InAu5P (P4/mmm, no. 123) by PBEsol → room-temperature resistivity 32 micro-ohm cm
AuC2N3 (Cmcm) by HSE06+D3 → longest Au–neighbour distance in the first coordination sphere 1.954 Å
Al3Rh (P6_3/mmc, no. 194) by PBEsol → B_0 144 GPa
PdInAu2Sb2 (R3m, no. 160) by OFR2 → formation energy -0.1 eV/atom
BeSiN2 (I-42d, no. 122) by PBEsol → volume per atom 9 Å³ per atom; vs measured: BeSiN2 (Pna21): volume 8.36 Å³/atom (diffraction)
Nb3HfC4 (Pm-3m, no. 221) by PBEsol (remark: without LO-TO splitting) → highest-frequency Γ mode without LO–TO splitting 652 cm⁻¹
NiTa5 (C2/m, no. 12) by BEEF-vdW → electronic DOS in a window of about ±0.2 eV centered on the Fermi energy 0.908 states/eV per atom
Ga2SrS2Se2 (Cccm, no. 66) by SG4 → formation energy -1.1 eV/atom